Calculations on Rb5AgO2Se [P4/mmm] (with the lattice vectors of Rb5AgO2Te) with DFT (PBEsol) yield a calculated minimum direct band gap of 1.269 eV.
Calculations on Ag2GaBiGeO6 [C2] with DFT (PBEsol) yield a calculated minimum direct band gap of 2.221 eV.
With HSE06+D3, we obtain for C16H10HgN4S4 [C2] (at 3 GPa) a calculated minimum direct band gap of 3.273 eV.
Measurements on LaSF (tetragonal, PbFCl type, P4/nmm) find an optical gap of 3.0 eV (diffuse reflectance). With HSE12, we obtain for lanthanum sulfofluoride (LaSF) [P6_3/mmc] a calculated minimum direct band gap of 3.147 eV.
Calculations on MgCdS2 [P3m1] (on the lattice of MgZnS2) with DFT-LDA yield a calculated minimum direct band gap of 2.344 eV.
Calculations on body-centered cubic sulfur(VI) fluoride (at 8 GPa) with GW (G0W0@HSE06) yield a calculated minimum direct band gap of 13.46 eV.
In experiments on BaSbO3 (breathing-distorted cubic perovskite, Fm-3m), the smallest direct gap is 2.54 eV (powder, 300 K, diffuse reflectance spectroscopy). With HSE06 hybrid DFT, we obtain for BaSbO3 [C2/m] a calculated minimum direct band gap of 2.718 eV.
With HSE06+D3, we obtain for TiPt2SSe5 [Cm] (on the lattice of HfPt2SSe5) a calculated minimum direct band gap of 1.211 eV.
Calculations on C8O4Te2 [Pnnm] ((001) plane strained biaxially by +3%) with vdW-DF-cx yield a calculated minimum direct band gap of 0.951 eV.
Calculations on C8H2Cl4O4 [C2/m] (at 4.5 GPa) with GW (G0W0@PBEsol) yield a calculated minimum direct band gap of 5.165 eV.
With HSEsol, we obtain for Ag2InGaS4 [P-3m1] a calculated minimum direct band gap of 1.875 eV.
Calculations on elemental sulfur (S) [P2_1/c] (at 6 GPa) with GW (G0W0@r2SCAN) yield a calculated minimum direct band gap of 2.932 eV.
As measured, HgS (F-43m) has an optical gap of 0.54 eV (film, absorption edge from transmission and reflection). Calculations on beta-mercury(II) sulfide [F-43m] ((001) plane strained biaxially by +1.5%, remaining dimensions unchanged) with HSE06 hybrid DFT yield a calculated minimum direct band gap of 0.329 eV.
As measured, SnO2 (P42/mnm) has a band gap of 3.6 eV (n-type). With GW (G0W0@r2SCAN), we obtain for SnO2 [P6222] a calculated minimum direct band gap of 4.608 eV.
Calculations on Pb3P2Se6 [P-3] with DFT-LDA yield a calculated minimum direct band gap of 1.268 eV.
Calculations on RbCdSbCl6 [P312] ((0001) plane strained biaxially by +1.2%) with ωB97X yield a calculated minimum direct band gap of 8.771 eV.